trigonal ordered Si1.5Sn0.5C (P3m1, trigonal), biaxial ε∥ = +1.5%, (0001) plane | BEEF-vdW | volume per atom: 16.0 Å³/atom
hexagonal AlFeU (P-62m, hexagonal) | TM (remark: doubtful) | volume per atom: 15.9 Å³/atom
Te (Pm-3m), at 3 GPa | vdW-DF3-opt2 | volume per atom: 30.6 Å³/atom [observed: Te (P3121) at ambient pressure: volume = 34.00 Å³/atom (diffraction)]
Sr8AuN4 (R-3m) | r²SCAN | volume per atom: 28.6 Å³/atom